Crystal, Space group, System, expt., Theory, Result
Ca₂HP, P6̄m2, at p = 6 GPa, -, DFT-r2SCAN, a 4.550 Å; c 5.313 Å; mass density 1.955 g/cm3; mean nearest-neighbour distance 2.627 Å
Sn6SiO8, P63mc, +1% uniaxial strain along [0001], "unstrained Sn6SiO8 (P63mc): a = 7.374, c = 11.96 Å (diffraction)", DFT-PBE, a 7.392 Å; c 12.18 Å; mass density 5.004 g/cm3; mean nearest-neighbour distance 1.959 Å; shortest bond length from Sn to its first coordination sphere 2.093 Å; longest Sn–X distance (X = first-shell neighbor) 2.115 Å